Calculated properties

Formula  Symmetry  Case  Functional  Remark  Volume [Å³/atom]  observed
Ru2PdNi3GeSi2  Ama2, no. 40  at p = 3 GPa  PET-OMat-S (machine-learned potential)  -  12.5  -
AgCuF6  P312  -  r²SCAN  -  12.0  -
CuAl2-type dimolybdenum boride  -  (001)-plane biaxial strain: +0.5%  GGA-PBEsol  -  12.0  unstrained Mo2B (I4/mcm): volume = 12.15 Å³/atom (diffraction)
YPd2Al  P63/mmc, no. 194  (0001)-plane biaxial strain: -1%  r²SCAN  -  18.5  -
CoSc2O  R-3m, no. 166  under uniaxial strain of -2% in the [0001] direction  r²SCAN  -  13.4  -
CH4P2O  P-421m  at 3 GPa  r2SCAN+D3(BJ)  -  11.9  -
ZnAl4P4S  R3m, no. 160  -  GGA-PBEsol  -  20.2  -
C2H6N4Se2  P21/c, no. 14  at p = 4.5 GPa  PET-MAD-S 1.6+D3(BJ) (machine-learned potential)  doubtful: it relaxed to a cell whose proportions differ from the given one's by over 8%  9.4  -
Hf4WIn3  P4/mmm, no. 123  -  MACE-MPA-0 (machine-learned potential)  -  21.1  -
CuBeSe2  I-42d, no. 122  -  r²SCAN  -  18.7  -
Ba2HfGeO6  P4/mmm  -  HSE  -  13.0  -
Ba4Rh2Au2CN  I4/mmm  -  MACE-MPA-0 (machine-learned potential)  -  26.6  -
copper  Fm-3m, no. 225  under uniaxial strain of +3% in the [001] direction  GGA-PBEsol  -  11.5  unstrained Cu (Fm-3m): volume = 11.83 Å³/atom (diffraction)
LaCoRhPt3  Imma, no. 74  -  GGA-PBEsol  not the ground state  17.1  -
ordered LiGaS1.5Te0.5  C2, no. 5  -  SevenNet-0 (machine-learned potential)  -  22.6  -
BaPdGa6  P4/mmm  +1% biaxial strain in the (001) plane  PET-OMAD-S (machine-learned potential)  -  20.1  -